Computed values

La3Te4 (I-43d)
functional: rVV10
formation energy from the elements: -1.57 eV per atom

RbTiO(AsO4) (Pna21)
functional: PBE+D3
V/N: 15.1 Å³/atom
expt.: volume 14.78 Å³/atom (10 K, diffraction)

monoclinic MnPS3 (C2/m)
functional: PBE0
unit-cell edge length a: 6.085 Å
b-axis length: 10.540 Å
cell parameter along the c axis: 7.601 Å
β: 105.42 degrees
expt.: a = 6.083, b = 10.534, c = 6.801 Å (powder XRD refinement, on the paper's own axes)

cubic Dy3Ga5O12 (dysprosium gallium oxide) (Ia-3d)
functional: B3LYP
remark: 4f levels left out
calculated min. direct gap: 5.43 eV

rhombohedral B4C
functional: r2SCAN
crystal cohesive energy: 6.50 eV per atom
expt.: cohesive energy 3020 kJ/mol

alpha-As2Te3 (C2/m)
functional: r2SCAN+rVV10, at 300 K with vibrations
V/N: 29.6 Å³/atom
expt.: volume 28.47 Å³/atom (diffraction)

rock-salt ZrN (Fm-3m)
functional: BLYP
elastic tensor component C33: 471 GPa
elastic tensor component C44: 113 GPa
elastic tensor component C66: 113 GPa
expt.: C44 138 GPa (295 K, neutron scattering)

hexagonal Ni2Mo3O8 (nickel molybdenum oxide) (P63mc)
functional: revPBE
V/N: 11.3 Å³/atom

orthorhombic CaNb2O6 (calcium niobium oxide) (Pbcn)
functional: B3LYP
remark: of the electrons alone, at long wavelengths
refractive index: 2.02
optical anisotropy Δn: 0.119
expt.: refractive index 2.07 (along a, alpha index)

hexagonal Tl (P63/mmc)
functional: revPBE+D3
P-wave velocity: 1.94 km/s
S-wave velocity VS: 0.847 km/s
θD: 90.7 K
expt.: longitudinal speed of sound 1630 m/s (hcp), transverse speed of sound 480 m/s, Debye temperature 96 K (hexagonal)

chiolite (Na5Al3F14)
functional: r2SCAN
V/N: 11.5 Å³/atom
expt.: volume 11.63 Å³/atom (diffraction)

monoclinic InSb2Se4Br (C2/m)
functional: AM05
V/N: 27.9 Å³/atom
expt.: volume 27.35 Å³/atom (293 K, diffraction)

L12 CrPt3
functional: LAK
remark: in its own antiferromagnetic order
net spin moment: 0.00 μ_B/atom
expt.: saturation moment per atom 0.545 μB (Cu3Au type, 0 K, ordered state)

cubic CdSc2S4 (cadmium scandium sulfide) (Fd-3m)
functional: r2SCANh
formation energy from the elements: -1.87 eV per atom

Bi2Ge3O9 (P63/m)
functional: revTPSS
formation energy from the elements: -1.52 eV per atom

alpha-TeO2
functional: PBE+D3
ε(0): 26.0
expt.: static permittivity 23.4 (single crystal, 298 K)